[PET-OMat-S (machine-learned potential)] CuCoSeTe (space group R3m): minimum optical phonon frequency ω_min at the Γ point (imaginary modes negative) = 73.47 cm-1
[DFT-LDA] LiH (space group Fm-3m), -2% uniaxial strain along [111]: volume = 7 A^3/atom [expt.: unstrained LiH (Fm-3m): volume = 8.45 Å³/atom (diffraction)]
[r2SCAN meta-GGA] MgCdGa2Al2O8 (space group Imm2), +1% uniaxial strain parallel to [100]: elastic strain energy = 0.672 meV/atom, applied uniaxial stress (σ > 0 for tension) = 2.170 GPa
[DFT-LDA] titanium germanide TiGe (space group F-43m), in the SnGe lattice (remark: without LO-TO splitting): highest Γ-point phonon frequency = 195 cm-1